Calculated properties

* LiPd (P-6m2): r²SCAN atomic volume 13.7 Å3/atom [measured: volume = 13.76 Å³/atom (diffraction)]